Simulation summary

* HfTiO4 [P2/c], +1.6% biaxial strain in the (001) plane: GGA-PBE distance from hafnium to the furthest atom in its first coordination sphere 2.252 angstrom, out-of-plane strain normal to (001) -1.242 %
* HfTaSnS6 [#156], at 2 gigapascals: PBE+SOC density of electronic states g(E) within roughly 0.2 eV on either side of the Fermi level 0.249 states/eV per atom
* V2Zn9Al3 [#164]: GGA-PBE largest local magnetic moment (spin contribution) 0.000 Bohr magnetons
* CdZnSn2O6 [R3]: GGA-PBE formation energy per atom -1.34 eV atom⁻¹
* 2H-SiC [#186], -1% isotropic strain within the (0001) plane: Tersoff (force field) energy difference ΔE with respect to the unstrained lattice 3.922 meV/atom, avg. in-plane stress (+ = tension) -6.349 GPa
* Sr2AlNbO6 [#123], +0.75% strain applied along the [100] axis: GGA-PBE average volume per atom 12.4 Å^3/atom
* cassiterite (SnO2), at 6 gigapascals: PET-OMAD-S (machine-learned potential) enthalpy difference with respect to the P6222 structure -820.5 meV/atom
* K2SrSnCl6 [P4/mmm]: PBE+SOC effective mass of electrons 0.27 m0
* Y2Sc5InN8 [P4/mmm]: r²SCAN average volume per atom 12.4 Å^3/atom
* In4NPAs2 [Cm], +2.4% biaxial strain in the (001) plane: LDA calculated VBM–CBM gap 0.00 eV
* NaNO2 [#44]: PBE+D3 effective mass of electrons 2.99 m0
* Cu2NiSn [Fm-3m]: optB86b-vdW (remark: doubtful: it includes the strain energy of another functional's geometry) formation energy per atom 0.02 eV atom⁻¹ [measured: Cu2NiSn (alloy, Fm-3m): formation enthalpy -56.39 kJ/mol (298 K, tin solution drop calorimetry)]
* ordered MoSe0.5Te1.5 [#156], +1% strain applied along the [11-20] axis: PBE+D3(BJ) energy difference ΔE with respect to the unstrained lattice 0.926 meV/atom, σ (uniaxial, tension positive) 1.291 GPa
* InGaAsSb [#25], -1.5% isotropic strain within the (001) plane: GGA-PBEsol lattice parameter a 4.222 angstrom, b 4.262 angstrom, unit-cell edge length c 6.215 angstrom, crystallographic density Dx 5.660 g/cc, average distance from each atom to its closest neighbor 2.567 angstrom, d_min(As–first shell) 2.506 angstrom
* ordered Hf0.5Ti0.5S2 [#119], +1% isotropic strain within the (100) plane: GGA-PBE calculated VBM–CBM gap 0.00 eV
* ordered In0.5Al0.5P [#115], -0.5% strain applied along the [001] axis: PBEsol+D3(BJ) average volume per atom 22.5 Å^3/atom
* TiZrGe [#63], biaxially strained by +2.4% in the (001) plane, cell otherwise fixed: GGA-PBEsol average distance from each atom to its closest neighbor 2.706 angstrom, d_min(Ti–first shell) 2.659 angstrom, distance from titanium to the furthest atom in its first coordination sphere 3.429 angstrom
* ordered Mn3Al0.5In0.5 [#200]: SevenNet-l3i5 (machine-learned potential) polycrystalline shear modulus in the Voigt-Reuss-Hill approximation 56.03 GPa, E_Hill 146.7 GPa, C11 251.0 GPa, C12 66.50 GPa, C44 39.66 GPa, Poisson's ratio (Voigt–Reuss–Hill average) 0.309
* Zr2CN [#12], +3.6% isotropic strain within the (001) plane: PW91 density of electronic states g(E) within roughly 0.2 eV on either side of the Fermi level 0.281 states/eV per atom
* Zn2OSe [#187], at 6 gigapascals: GGA-PBE average volume per atom 17.1 Å^3/atom
* BeHgZn2Te4 [C2], +2.4% biaxial strain in the (001) plane: PBE+D3(BJ) average volume per atom 29.7 Å^3/atom
* In3GaP2As2 [#38], at 1 gigapascals: CHGNet 0.3.0 (machine-learned potential) average volume per atom 25.8 Å^3/atom
* TiTa2Nb2N5 [#160], at 4 gigapascals: PET-OMAD-S (machine-learned potential) average volume per atom 10.1 Å^3/atom
* Ga5AlN6 [#146], under uniaxial strain of +1% in the [0001] direction, other dimensions fixed: r²SCAN effective mass of electrons 0.20 m0